When Na2UF6 (Immm) is calculated with r2SCAN meta-GGA, the volume is 13.8 Å³/atom. When Na2UF6 (P3) is measured, the volume is 13.01 Å³/atom (diffraction). We ran r2SCAN meta-GGA on Co2Ga2U (I4/mmm) and found that its largest atomic moment is 2.50 μB, its magnetisation is 0.20 T and its size of the spin polarisation at Fermi level is 31 %.